Computed values

hexagonal KAs4O6Br (P6/mmm, hexagonal), constrained to the KAs4O6Cl lattice
functional: r²SCAN
mean nearest-neighbour distance: 2.060 angstrom
average distance from the Br site to its 24 nearest neighbors: 3.714 angstrom

GaAlSb2 (P-4m2), -1.2% biaxial strain in the (001) plane
functional: rSCAN
V/N: 28.9 A^3/atom

beta-BeO
functional: PET-OMAD-S (machine-learned potential)
Debye temperature (elastic): 1083 K
observed: BeO (P63mc): Debye temperature 1173 K (approximate)

hexagonal MgB2, at 10 GPa
functional: PBE
DOS near E_F (about ±0.2 eV): 0.225 states/eV per atom
average electron speed at the Fermi level: 8.537 10⁵ m/s

c-BAs, (111) in-plane biaxial strain of +2.4%
functional: GW (G0W0 from PBEsol)
calculated smallest valence-to-conduction band gap at the same k-point: 3.762 eV
observed: unstrained BAs (F-43m): smallest direct gap 4.12 eV (298 K, ellipsometry)

Cu3Au-type Ir3Nb, constrained to the HfIr3 lattice
functional: optB88-vdW
DOS near E_F (about ±0.2 eV): 0.438 states/eV per atom
average electron speed at the Fermi level: 5.799 10⁵ m/s

inverse perovskite InLa3N
functional: PBEsol
V/N: 26.0 A^3/atom
observed: volume 26.96 Å³/atom (diffraction)

tetragonal ordered Cs0.5Rb0.5H (P4/mmm, tetragonal)
functional: PET-OMAD-S (machine-learned potential)
modulus of rigidity (Hill average): 8.02 GPa
E_Hill: 19.99 GPa
frequency of the highest optical mode at Γ in the computed cell: 645.2 1/cm
E_mix (ref. CsH and RbH, both Fm-3m): 8.425 meV/atom
Poisson's ratio (Voigt–Reuss–Hill average): 0.246
aggregate compressional wave velocity V_P: 2.726 km s⁻¹

tetragonal GaAlCdS4 (I-4, tetragonal)
functional: PET-OMAD-S (machine-learned potential)
modulus of rigidity (Hill average): 23.22 GPa
E_Hill: 58.62 GPa
elastic modulus C11: 62.90 GPa
elastic modulus C12: 29.04 GPa
elastic modulus C13: 32.77 GPa
elastic modulus C33: 55.24 GPa

cubic Ta3Sb (Pm-3n, cubic)
functional: PET-MAD-S 1.6 (machine-learned potential)
remark: without LO-TO splitting
highest Γ-point phonon frequency: 204 1/cm

hexagonal NbB2, under uniaxial strain of -0.5% in the [0001] direction
functional: MACE-MPA-0 (machine-learned potential)
strain energy: 0.178 meV/atom
uniaxial tensile stress (negative in compression): -1.193 GPa

antifluorite Rb2S (Fm-3m), -0.8% biaxial strain in the (001) plane
functional: MS2
remark: doubtful
m_h* (harmonic average over directions): 2.949 m₀